DFT results

Compound; Space group; System; Functional; Remark; Result; experimental value
Zn₃MnO₄; Pmmm; -; HSE06 hybrid DFT; -; formation energy -1.5 eV per atom; -
Pb4Fe3O8Cl; P4/mmm; at 6 GPa; WC; -; net magnetic moment 0.8 μB per atom; -
C₁₀H₁₂Cl₂CuN₄O₂; P-1; -; HSE06+D3(BJ); -; calculated band gap 3.1 eV; -
Ba₂HgAs₂; Cmc2₁; -; GW (G₀W₀@r²SCAN); -; calculated smallest direct gap 0.562 eV; -
Cs₂MnF₅; P4/mmm; ε_biax = +1.5% in the (001) plane; HSE06 hybrid DFT; not the ground state; net magnetic moment 0.5 μB per atom; -
MnCo2Al3; I4/mmm; -; DFT (PBEsol); -; "density of states within about 0.4 eV of the Fermi level 0.644 states/eV per atom; spin polarisation near the Fermi level -46.90 %; shear modulus (Hill average) 110.7 GPa; Young's modulus (Hill average) 275.1 GPa; elastic constant C11 357.5 GPa; elastic constant C12 53.51 GPa"; -
H8Mn3P2O12; P21/c; -; DFT (PBEsol); not the ground state; net magnetic moment 0.6 μB per atom; -
UPt₂In; I4/mmm; +3% (001) biaxial strain, out-of-plane dimension fixed; PBEsol+SOC; -; calculated band gap 0.0 eV; -
V₅CuC₂; Immm; -; r²SCAN+SOC; -; calculated band gap 0.0 eV; -
AsSe; P2₁/c; -; MACE-MPA-0+D3(BJ) (machine-learned potential); -; volume 27 Å³ per atom; volume = 26.68 Å³/atom (diffraction)
CoPd₅; P-6m2; -; DFT (PBEsol); -; net magnetic moment 0.6 μB per atom; -
Ti2WMoS8; Imm2; -; DFT-LDA; -; volume 17 Å³ per atom; -